Computed values

Q: What does DFT (r2SCAN) give for La2Y3LuO9 in P3m1 (uniaxial [0001] strain of -3.6%)?
A: The mean atomic volume is 14.1 A^3/atom.

Task: estimate the PET-OMat-S (machine-learned potential) result for InGa2BSb4 in R3m.
Answer: mean atomic volume 28.5 A^3/atom

Task: estimate the hybrid DFT (HSE06) result for lanthanum tantalate (LaTaO4) in Cmc2_1.
Answer: mean atomic volume 13.7 A^3/atom
Measurements on it find a volume of 13.70 Å³/atom (diffraction).

Q: What does DFT (PBEsol) give for MnFe3 in P4/mmm?
A: The mean atomic volume is 10.8 A^3/atom.

Q: What does DFT (PBEsol) give for Ni3AuIn2 in P6/mmm (-2.4% biaxial strain parallel to (0001))?
A: The mean atomic volume is 15.8 A^3/atom.

Q: What does DFT (LDA) give for LaYScAlO6 in R3 (-0.5% uniaxial strain along [11-20])?
A: The mean atomic volume is 11.9 A^3/atom.

Task: estimate the DFT (r2SCAN) result for BeMnS2 in I-42d.
Answer: mean atomic volume 17.6 A^3/atom

Task: estimate the rMS-RPBEl result for ordered Sn0.5Ge0.5AlP2 in Fmm2.
Answer: mean atomic volume 21.5 A^3/atom

Task: estimate the DFT (r2SCAN) result for Ga2In5As2Sb5 in R3m (pressure: 0.5 GPa).
Answer: mean atomic volume 31.2 A^3/atom

Q: What does optPBE-vdW give for W4MoGe3 in I4/mcm?
A: The mean atomic volume is 15.5 A^3/atom.

Q: What does DFT (r2SCAN) give for K2ZrTaO6 in Fm-3m (+2.25% biaxial strain parallel to (001))?
A: The mean atomic volume is 14.2 A^3/atom.

Task: estimate the r²SCAN-L result for YSc2InC in P4/mmm.
Answer: mean atomic volume 20.4 A^3/atom

Task: estimate the vdW-DF result for kesterite Cu2ZnGeTe4 (uniaxial [001] strain of +1%).
Answer: mean atomic volume 30.9 A^3/atom

Q: What does DFT (r2SCAN) give for CsInSe2 in C2/c?
A: The mean atomic volume is 38.5 A^3/atom.

Q: What does PET-OMAD-S (machine-learned potential) give for WNi2Si3 in Pmc2_1 (-1.5% biaxial strain parallel to (100))?
A: The mean atomic volume is 12.5 A^3/atom.

Q: What does DFT (PBEsol) give for ordered In0.5Ga0.5As0.25Sb0.75 in R-3m (uniaxial [0001] strain of -0.75%)?
A: The mean atomic volume is 24.1 A^3/atom.

Q: What does SevenNet-0 (machine-learned potential) give for Sc2ZrTaN4 in P2/m?
A: The mean atomic volume is 11.4 A^3/atom.

Task: estimate the MACE-MPA-0 (machine-learned potential) result for Cu2Ag7 in P-31m (at 3 GPa).
Answer: mean atomic volume 16.3 A^3/atom

Q: What does DFT (r2SCAN) give for RbCuF6 in R-3?
A: The mean atomic volume is 14.4 A^3/atom.

Task: estimate the optPBE-vdW result for niobium disulphide (NbS2) in P6_3/mmc (initially P63/mmc).
Answer: mean atomic volume 19.9 A^3/atom

Q: What does r²SCAN+D3(BJ) give for C6H10Cl4N4Pt in P-1 (at 3 GPa)?
A: The mean atomic volume is 10.7 A^3/atom.
Experiment gives C6H10Cl4N4Pt (P-1) at ambient pressure a volume of 12.15 Å³/atom (293 K, diffraction).

Q: What does rVV10 give for C6HCl2N3O6 in C2 (at 1.5 GPa)?
A: The mean atomic volume is 12.3 A^3/atom.

Task: estimate the EAM (force field) result for W3Ni4 in I4/mmm (remark: doubtful: it relaxed to a cell whose proportions differ from the given one's by over 8%).
Answer: mean atomic volume 13.5 A^3/atom

Q: What does vdW-DF3-opt1 give for TaNbO in P4mm?
A: The mean atomic volume is 13.3 A^3/atom.